PET-MAD-S 1.6 (machine-learned potential) gives a 2D sheet of S4 Ta3 Te2 (remark: doubtful: the cell and its end members may not have kept one structure) a ΔE_mix vs. isostructural 2D TaS2 and 2D TaTe2 of -11.00 meV atom⁻¹.

HSE06@PBE gives a 2D sheet of aluminum monoselenide in C2/m (number of layers: 3) a valence band maximum below the vacuum level of 5.32 eV.

DFT-PBE predicts that a Va_Mg× center in Mg2 O12 Pb1 S3 in P6_3/m (36-atom supercell, referenced to the pure elements) (remark: doubtful) has a formation enthalpy of 8.25 eV.

DFT-PBEsol predicts that a (010) film of Fe2Co (about 8 Å thick ({110} on the underlying cubic axes)) has a unit-cell parameter a of 2.791 Å, a lattice parameter b of 11.88 Å, a nearest-neighbor distance averaged over all atoms of 2.389 Å and a separation of the outermost nuclei along the surface normal of 5.983 Å.

BLYP gives sodium tantalate in R-3 a mean atomic volume of 13.7 Å³/atom. Measurements on NaTaO3 (Pnma) find a volume of 12.54 Å³/atom (diffraction).

DFT-PBEsol predicts that a Va_Cu× center (5-fold site) in Ba1 Cu3 Ga4 in P4/mmm (32 atoms per supercell) has an average DOS within approximately ±0.4 eV of the Fermi level of 0.428 states/eV per atom.

DFT-PBE predicts that the ordered Ga0.6Al0.4P0.6As0.4 (100) surface in Imm2 (7.8 Å thick film) has an E_vac − E_CBM of 4.02 eV.

HSE06@PBE predicts that palladium selenite in P2_1/m has a calculated E_gap of 2.55 eV. When PdSeO3 (P21/m) is measured, the optical gap is 2.71 eV (nanostructure, 2 layers, UV-vis absorption).

DFT-PBEsol gives a Ge_Ga center (3-fold site) in iron trigallide in P4_2/mnm (4.17% Ge substitution) a unit-cell parameter a of 6.205 Å, a c lattice constant of 6.463 Å, an average of the 3 shortest interatomic distances from the doping site of 2.380 Å and a ΔV/V (per-atom volumes) of -0.164 %.

r2SCAN+D3(BJ) gives the Ga2 Ge1 O7 Si1 (010) surface in Cm (8.1 Å thick film) a valence band maximum below the vacuum level of 7.75 eV.

DFT-PBE gives a Va_Ti× center in a sheet of S1 Te1 Ti1 (+1% equibiaxial in-plane strain on a 36-atom cell, with the pure elements as reservoirs) a formation enthalpy of 3.74 eV.

PBE+D3(BJ) predicts that a 2D sheet of tellurite (tellurium dioxide) (layer number N = 1) has a harmonic mean of the directional hole effective masses of 0.690 mₑ.

PBE+D3(BJ) gives Mo2SeS3 in Cm a calculated E_gap of 0.74 eV. Measurements on Mo2SeS3 (alloy, P63/mmc) find an optical gap of 1.79 eV (1 layer, photoluminescence).

SevenNet-l3i5 (machine-learned potential) gives Ni3 Pd2 in C2/m a bulk modulus B_0 of 184 GPa.

PBE+D3(BJ) predicts that a Va_S× center (next to 3 Nb) in Mo1 Nb1 S2 Se2 in P3m1 (24 atoms per supercell) has a mean outward relaxation of the nearest neighbours around the defect of 0.135 Å and a max. displacement of host atoms of 0.217 Å.

DFT-r2SCAN predicts that a Cu_i× center in Cu2 Si2 Th1 in I4/mmm (25-atom supercell, referenced to the pure elements) has a formation enthalpy of 3.32 eV.

DFT-PBE predicts that ordered Ge0.75Sn0.25 in P3m1 (remark: doubtful) has an average DOS within approximately ±0.4 eV of the Fermi level of 0.152 states/eV per atom.

DFT-PBE gives the (001) surface plane of milotaite (PdSbSe) (12.6 Å thick film) an average DOS within approximately ±0.2 eV of the Fermi level of 0.341 states/eV per atom.

HSE03 predicts that an Au_Zn center in Cd2 S2 Se1 Zn1 in P3m1 (1/4 substitution) (remark: doubtful) has a total spin moment per cell of 0.000 μB and a largest atomic spin magnetic moment of 0.000 μB.

MS2 predicts that ordered Sn0.5Ge2.5N4 in Pm (remark: doubtful: it includes the strain energy of another functional's geometry) has an excess enthalpy over a mechanical mixture of P63/m Sn3N4 and P63/m Ge3N4 of 33.66 meV atom⁻¹.

DFT-PBEsol gives Ga1 In1 N1 Sb1 in R3m an average DOS within approximately ±0.4 eV of the Fermi level of 0.236 states/eV per atom.

PBE+D3 predicts that the (010) surface of BaSeS in Cc (7.4 Å film) has an E_vac − E_CBM of 2.78 eV.

r2SCAN+rVV10 gives ordered Sn0.25Ge0.75Te0.125S0.125Se0.75 in Cm (remark: doubtful: it includes the strain energy of another functional's geometry) an E_form of -0.23 eV atom⁻¹.

HSE06@PBE predicts that the calcium zirconate (11-20) surface in P3m1 (3.5 Å thick film) has a calculated E_gap of 5.20 eV.